First-principles data

Crystal	Symmetry	System	Functional	Remark	Calculated band gap [eV]	measured
HfSSe	C2/m	-	DFT-PBEsol	-	0.49	-
Mn2B (dimanganese boride)	I4/mcm	(101) surface plane, 6.4 Å slab	BLYP	doubtful	0.00	bulk Mn2B (phase not stated): band gap = 0 eV (a metal, no gap)
InGa2P3	P3m1	(11-20) surface, 5.9 Å film	HSE06@PBE	-	1.12	-
CaH2O2	P-3m1	2D sheet, number of layers: 3	revPBE+D3(BJ)	-	3.72	-
Cd2ZnSTe2	Cm	-	GLLB-SC	-	1.31	-
TaMo2N3	R32	-	DFT-PBE	-	0.00	-
ZrRuSi	P-62m	-	DFT-PBEsol	-	0.00	band gap = 0 eV (Fe2P type, a metal, no gap)
W2MoSi6	Fmmm	-	DFT-PBE	-	0.00	-
PbAl2SnO6	R3	-	DFT-r2SCAN	-	1.74	-
HfSiO4 (hafnium(IV) silicate)	I41md	-	LAK	-	4.11	HfSiO4 (amorphous): band gap = 6.0 eV
ScCdInO4	R3m	(11-20) surface plane, 3.4 Å slab	DFT (LDA)	-	2.04	-
HfTa2Si9C12	P31m	-	DFT-PBE	-	0.00	-
GaInO3	R3c	(11-20) surface plane, 7.9 Å slab	DFT-r2SCAN	-	1.89	bulk GaInO3 (β-Ga2O3 type, C2/m): band gap = 3.3 eV (approximate)
2H-gallium(III) antimonide	-	(11-20) surface plane, 6.4 Å slab	PBE+D3	-	0.46	GaSb (P63mc): band gap = 0.84 eV (nanostructure, monochromated valence EELS onset)
CdTeMoO6	P-421m	2D sheet, 1L	HSE06@PBE	-	4.63	bulk CdTeMoO6 (tetragonal, P-421m): band gap = 3.59 eV
anatase HfO2	I41/amd	-	HSE06@PBE	-	6.29	HfO2 (phase not stated): band gap = 5.9 eV
BCT-zinc monoxide	-	-	DFT-r2SCAN	-	1.14	ZnO (phase not stated): band gap = 3.2 eV (probably optical gap)
Li3YBi2	P-3m1	-	DFT-PBEsol	-	0.00	-
CdZnTe2	P3m1	(11-20) surface, 4.4 Å film	DFT-PBE	-	2.68	-
CdHg7Zn2Te10	P1	-	DFT-PBEsol	-	0.00	-
Ga3AlP2As2	Cm	(010) surface plane, 5.9 Å slab	HSE06@PBE	-	0.91	-
SiO2 (silicon(IV) oxide)	I41/amd	(100) surface plane, 5.3 Å slab	DFT-r2SCAN	-	4.85	bulk SiO2 (phase not stated): band gap = 9.0 eV (300 K)
wurtzite GaAs	P63mc	(11-20) surface, 4.0 Å film	HSE06@PBE	-	2.41	bulk GaAs (F-43m): band gap = 1.43 eV (bulk)
SiSSe	P3m1	-	HSE03	-	1.15	-
fluorite-type MgF2	Fm-3m	-	GW (G₀W₀@PBE)	-	10.41	MgF2 (P42/mnm): optical gap = 11.8 eV (single crystal)
tetragonal zirconium oxide	-	(100) surface plane, 7.2 Å slab	HSE06@PBE	-	5.40	bulk ZrO2 (tetragonal, P42/nmc): band gap = 5.78 eV (direct)
LiGaO2 (lithium metagallate)	P41212	-	HSE06@PBE	-	4.83	LiGaO2 (orthorhombic, Pna21): band gap = 5.6 eV
Pt4TeS3Se4	-	2D sheet	DFT-PBEsol	-	1.31	-
SnSi5	P3m1	(11-20) surface, 6.0 Å film, hydrogen-capped	GLLB-SC	-	2.32	-
cubic K2SiF6	Fm-3m	(110) surface, 8.6 Å film	PBE0@PBE	-	9.66	bulk K2SiF6 (Fm-3m): optical gap = 9.6 eV (powder, 7.3 K, exciton peak in synchrotron VUV luminescence excitation spectrum)
In2AlGaP3As	Cm	-	HSE06@PBE	-	1.50	-
Zn2SSe	R3m	-	HSE06@PBE	-	2.37	-